Calculated properties

Formula, Symmetry, System, expt., Functional, Remark, Result
SrLa2O4, Fd-3m, (211) surface, -, DFT-r2SCAN, may be polar, surface energy γ 0.97 J m-2
CaPtSi, "Pnma, #62", -, -, DFT-r2SCAN, -, magnetic moment 0.00 Bohr magnetons per atom
scheelite-type SrMoO4, -, -, volume 14.55 Å³/atom (diffraction), r²SCAN+U, -, cell volume per atom 14.6 A^3/atom
V3MoO6, "R3, #146", -, -, r²SCAN+U, -, bulk elastic modulus 216 GPa
Sc2Fe3Si, P63/mmc, -, -, DFT-r2SCAN, -, maximum local magnetic moment 2.37 Bohr magnetons; net magnetization 0.00 T; absolute DOS spin polarization at E_F 0.00 %; E(lowest non-FM order) − E(FM) -53 meV per magnetic atom
vacancy-ordered double perovskite Cs2WCl6, Fm-3m, -, "volume 29.87 Å³/atom (293 K, diffraction)", DFT-r2SCAN, -, cell volume per atom 31.1 A^3/atom
tetragonal BaMoO4, -, -, formation enthalpy -372.4 kcal/mol (298 K), PBE0, -, ΔE_f -2.60 eV atom⁻¹
Zr5Mn, "Cmmm, #65", -, -, DFT-r2SCAN, -, ΔE_f 0.07 eV atom⁻¹